Simulation summary

[PBE+U] Pb2NiMoO6 (I4/m): mean atomic volume = 12.8 Å^3/atom
[DFT (r2SCAN)] tetragonal Ni₂Co₃Si₁₀ (#139): electronic DOS in a window of about ±0.4 eV centered on the Fermi energy = 0.201 states/eV per atom
[PBE+D3(BJ)] cubic SiSe₂ (silicon diselenide) (#205): formation energy = -0.05 eV/atom [experiment: SiSe2 (Ibam): formation enthalpy -180 kJ/mol (298 K, thermochemical tables)]
[HSEsol] molysite (ferric chloride) (#148) (remark: not the ground state): largest on-site spin moment = 4.109 μB [experiment: ordered moment 4.3 μB (for Fe, 4.2 K)]
[DFT-PBEsol] monoclinic VHfS₄ (#7): formation energy = -1.10 eV/atom
[DFT-PBE] CdCl2, sheet: lowest Γ-point phonon frequency excluding acoustic modes (imaginary reported as negative) = 118.2 cm⁻¹
[AM05] monoclinic ZnCdMg₂O₄ (#6): electron band mass = 0.22 m₀
[DFT-PBEsol] CdMg3S2Se2 (Cmm2), +1.5% biaxial strain in the (001) plane: distance from selenium to the furthest atom in its first coordination sphere = 2.622 Å, strain perpendicular to the (001) plane = -2.260 %